Simulation summary

At the Stillinger-Weber (force field) level, ordered HgS0.25Se0.25Te0.5 in I-4, tetragonal (remark: without LO-TO splitting) shows a maximum zone-center phonon frequency (no LO-TO splitting) of 326 cm-1. At the HSE06 level, TiTaIrRu5 in Pmm2, orthorhombic (on the lattice of TiTaIrCo5) shows a computed energy gap of 0.00 eV. According to HSE06, Co4Pd5PtNi2 in P1, triclinic (P1 order with 25% unlike pairs) (remark: doubtful: it includes the strain energy of another functional's geometry) has an energy relative to the P1 ordering with 40% unlike pairs of -5.198 meV atom⁻¹. According to r2SCAN, PbCd2ZnSe4 in Cm, monoclinic has a directionally averaged hole effective mass (harmonic mean) of 0.476 m₀. According to BEEF-vdW, Au6In2Sn in C2/m, monoclinic has a volume per atom of 21.2 Å³ per atom. At the PBEsol+DMFT level, Mg2Al2MnS6 in C2/m, monoclinic shows a largest lasting magnetic moment of any d shell in the paramagnetic regime of 4.771 Bohr magnetons and a maximum equal-time d-shell moment of 4.795 Bohr magnetons. At the r2SCAN level, ordered InAs0.5P0.5 in P4/mmm, tetragonal (+2.25% shear strain between [001] and [110]) shows an average DOS within approximately ±0.2 eV of the Fermi level of 0.546 states/eV per atom and an average Fermi velocity of 6.343 10⁵ m/s. According to MACE-MPA-0 (machine-learned potential), Pb4BeS4Te in I4/m, tetragonal has an elastic constant C44 of 3.45 GPa and a polycrystalline Poisson's ratio ν (Hill average) of 0.356. At the r2SCAN level, ordered LaP0.8Sb0.2 in Immm, orthorhombic shows an average DOS within approximately ±0.2 eV of the Fermi level of 0.064 states/eV per atom. At the PBEsol level, Sc3Cu2Li in P4/mmm shows a lowest optical-branch frequency at the BZ center (negative for an imaginary mode) of 85.46 cm-1. At the GAM level, C10H12Cl2AgN4O2 in P-1 (remark: doubtful: a missing or small moment may come from starting with too little spin, or none) shows an average DOS within approximately ±0.4 eV of the Fermi level of 0.088 states/eV per atom. According to PBEsol, V3Mo3Si2 in R32 has an average DOS within approximately ±0.2 eV of the Fermi level of 0.411 states/eV per atom. At the PBEsol level, ordered Hg0.75Zn0.25S in Amm2, orthorhombic (Imm2 order) shows a ΔE_f of -0.32 eV/atom. At the LDA level, TiAu4Zn3 in Cmmm (remark: doubtful: it includes the strain energy of another functional's geometry) shows a ΔE relative to the P4/mmm configuration of 2.190 meV atom⁻¹. According to r2SCAN, AlB2-type ZrB2 in P6/mmm (+2% uniaxial strain along [0001], other dimensions held) has a computed energy gap of 0.00 eV. According to r2SCAN, U2RuC2 in I4/mmm, tetragonal (remark: doubtful) has a bulk modulus B of 180 GPa. According to LDA (VWN), Mg4NiRhCo2Sb4 in I222 has an average DOS within approximately ±0.4 eV of the Fermi level of 0.653 states/eV per atom, a spin polarisation in the vicinity of the Fermi level of -7.62 % and a largest atomic spin magnetic moment of 0.716 Bohr magnetons. At the r²SCAN+rVV10 level, Ti3ZrO in Pm-3m, cubic shows a ΔE_f of -1.17 eV/atom. At the HSE06+D3 level, ScTaS4 in P2/m, monoclinic (+1.6% biaxial strain in the (100) plane) shows a computed minimum vertical band gap of 1.030 eV, a strain energy per atom of 5.234 meV atom⁻¹ and a mean in-plane normal stress in the tension-positive convention of 2.481 GPa. At the r²SCAN+D3(BJ) level, POCl3 in Pmn21, orthorhombic shows a computed energy gap of 5.24 eV. At the WC level, SrGe3Te4 in Pm, monoclinic shows a computed minimum vertical band gap of 0.541 eV. At the PET-OMat-S (machine-learned potential) level, CoRh3Bi4S4 in R3, rhombohedral shows an elastic constant C44 of 62.14 GPa, a polycrystalline Poisson's ratio ν (Hill average) of 0.278, a longitudinal acoustic velocity (polycrystalline average) of 4.386 km s⁻¹, a S-wave velocity of the polycrystalline material of 2.434 km s⁻¹ and a Debye temperature Θ_D from the average sound velocity of 300.2 K. According to HSE06, AgSbS in Pnma, orthorhombic (remark: doubtful: it includes the strain energy of another functional's geometry) has a ΔE_f of -0.15 eV/atom. At the r2SCAN level, SrSn5Te6 in C2/m shows a ΔE_f of -0.53 eV/atom. According to HLE16, C20H18 in C2 (+2.4% biaxial strain in the (001) plane) has a computed minimum vertical band gap of 3.452 eV. At the PBEsol level, strontium pyrotantalate in Cmc21, orthorhombic (+1.5% uniaxial strain along [010]) shows a computed minimum vertical band gap of 2.856 eV. Experimentally, unstrained Sr2Ta2O7 (Cmcm) has a band gap of 4.6 eV. According to vdW-DF, yttrium trichloride in Pmmn, orthorhombic has a volume per atom of 28.4 Å³ per atom. Measurements on YCl3 (C2/m) find a volume of 31.05 Å³/atom (diffraction). At the HSE06 level, Rb2BaSn2Se4 in C2/m, monoclinic shows a ΔE_f of -1.15 eV/atom. At the r2SCAN level, KSc2NbO6 in C2/m, monoclinic shows a crystal density of 4.189 g/cm3, a mean nearest-neighbour distance of 2.036 angstrom, a length of lattice vector a of 12.10 angstrom, a cell length b of 5.367 angstrom, a c-axis lattice parameter of 8.120 angstrom and an interaxial angle β in the conventional cell of 107.1 deg. At the PET-OMat-S (machine-learned potential) level, Mn2Ag5Ga in Pbam, orthorhombic (remark: not the ground state; without LO-TO splitting) shows a maximum zone-center phonon frequency (no LO-TO splitting) of 172 cm-1. At the r2SCAN level, Cd4Se2STe in Cm shows a computed energy gap of 0.78 eV. At the MS2 level, RuGe3O8 in Immm shows a directionally averaged hole effective mass (harmonic mean) of 2.057 m₀ and a largest atomic spin magnetic moment of 1.436 Bohr magnetons.